crystal  space group  measured  functional  remark  result
Mn2SnO4  P4322  Mn2SnO4 (spinel, Fd-3m): saturation moment per atom 0.0543 μB (magnetisation)  r2SCAN+U  -  largest atomic moment 4.20 μB; magnetisation 0.00 T; lead of parallel spins over the best other order -32 meV per magnetic atom
Co6AlGe  P4/mmm  -  DFT (r2SCAN)  -  largest atomic moment 1.99 μB; magnetisation 1.19 T; size of the spin polarisation at Fermi level 13 %; lead of parallel spins over the best other order 149 meV per magnetic atom
MgZn2-type ThMn2  -  -  DFT (r2SCAN)  -  largest atomic moment 3.81 μB; magnetisation 0.03 T; size of the spin polarisation at Fermi level 1 %; lead of parallel spins over the best other order -136 meV per magnetic atom
Gd2ReO5  P4/n  -  DFT (r2SCAN)  -  largest atomic moment 6.85 μB; magnetisation 0.00 T; lead of parallel spins over the best other order -2 meV per magnetic atom
Sr2CuN2  I4/mmm  -  DFT (r2SCAN)  the magnetic order is undecided  largest atomic moment 0.27 μB; magnetisation 0.00 T; size of the spin polarisation at Fermi level 0.00 %; lead of parallel spins over the best other order -2 meV per magnetic atom
ilmenite-type ZnMnO3  -  -  DFT (r2SCAN)  the magnetic order is undecided  largest atomic moment 2.53 μB; magnetisation 0.72 T; lead of parallel spins over the best other order 0.0 meV per magnetic atom
MnAs2S4  C2/m  -  r2SCAN+rVV10  -  largest atomic moment 4.28 μB; magnetisation 0.00 T; lead of parallel spins over the best other order -16 meV per magnetic atom
Ti4Ni3  R-3  -  DFT (r2SCAN)  -  largest atomic moment 0.85 μB; magnetisation 0.00 T; size of the spin polarisation at Fermi level 0.00 %
Co5B2P  I4/mcm  -  DFT (r2SCAN)  -  largest atomic moment 1.30 μB; magnetisation 0.92 T; size of the spin polarisation at Fermi level 26 %; lead of parallel spins over the best other order 6 meV per magnetic atom
Mg8Mn3O11  R-3m  -  r2SCAN+U  -  largest atomic moment 4.24 μB; magnetisation 0.00 T; lead of parallel spins over the best other order -48 meV per magnetic atom
Mg2CoCr3S8  R-3m  -  DFT (r2SCAN)  -  largest atomic moment 2.76 μB; magnetisation 0.00 T; lead of parallel spins over the best other order -4 meV per magnetic atom
ferrous titanate (FeTiO3)  Cc  FeTiO3 (R-3): ordered moment 4 μB (for Fe, approximate, neutron diffraction)  r2SCAN+U  -  largest atomic moment 3.40 μB; magnetisation 0.00 T; lead of parallel spins over the best other order -23 meV per magnetic atom
Y3CoO6  Cmc21  -  DFT (r2SCAN)  the magnetic order is undecided  largest atomic moment 2.72 μB; magnetisation 0.35 T; lead of parallel spins over the best other order 1 meV per magnetic atom
Fe2Ni9Sb  P-3m1  -  DFT (r2SCAN)  -  largest atomic moment 3.26 μB; magnetisation 0.98 T; size of the spin polarisation at Fermi level 51 %; lead of parallel spins over the best other order 17 meV per magnetic atom
Fe9Ir3B4  Pm  -  DFT (r2SCAN)  -  largest atomic moment 2.78 μB; magnetisation 1.67 T; size of the spin polarisation at Fermi level 51 %; lead of parallel spins over the best other order 20 meV per magnetic atom
Ag2NiGeO4  P2/m  -  r2SCAN+U  -  largest atomic moment 1.68 μB; magnetisation 0.00 T; lead of parallel spins over the best other order -6 meV per magnetic atom
alpha-copper metavanadate  -  ordered moment 0.7 μB (triclinic, for Cu, 0 K, powder neutron diffraction with NMR extrapolation)  r2SCAN+U+rVV10  -  largest atomic moment 0.71 μB; magnetisation 0.00 T; lead of parallel spins over the best other order -6 meV per magnetic atom
MoCr5  Cmmm  -  DFT (r2SCAN)  -  largest atomic moment 2.56 μB; magnetisation 0.02 T; size of the spin polarisation at Fermi level 1 %; lead of parallel spins over the best other order -236 meV per magnetic atom
Ti2Ni3Si  P63/mmc  -  DFT (r2SCAN)  -  largest atomic moment 0.57 μB; magnetisation 0.26 T; size of the spin polarisation at Fermi level 42 %; lead of parallel spins over the best other order 5 meV per magnetic atom
YNMO (Y2NiMnO6)  P21/c  ordered moment 3.12 μB (for Mn, 10 K, neutron powder diffraction), saturation moment per atom 0.485 μB (polycrystal, magnetisation at 5 K and 5 T)  DFT (r2SCAN)  -  largest atomic moment 2.60 μB; magnetisation 0.54 T
Mn4PdS8  C2/m  -  DFT (r2SCAN)  -  largest atomic moment 3.36 μB; magnetisation 0.00 T; size of the spin polarisation at Fermi level 0.00 %; lead of parallel spins over the best other order -11 meV per magnetic atom
LaGd2CuO6  P-1  -  r2SCAN+U  -  largest atomic moment 6.83 μB; magnetisation 0.00 T; lead of parallel spins over the best other order -2 meV per magnetic atom
Cu2NiO2  C2/c  -  DFT (r2SCAN)  -  largest atomic moment 1.47 μB; magnetisation 0.00 T; lead of parallel spins over the best other order -3 meV per magnetic atom
KV3O7  Pmmn  -  DFT (r2SCAN)  the magnetic order is undecided  largest atomic moment 0.63 μB; lead of parallel spins over the best other order 0.0 meV per magnetic atom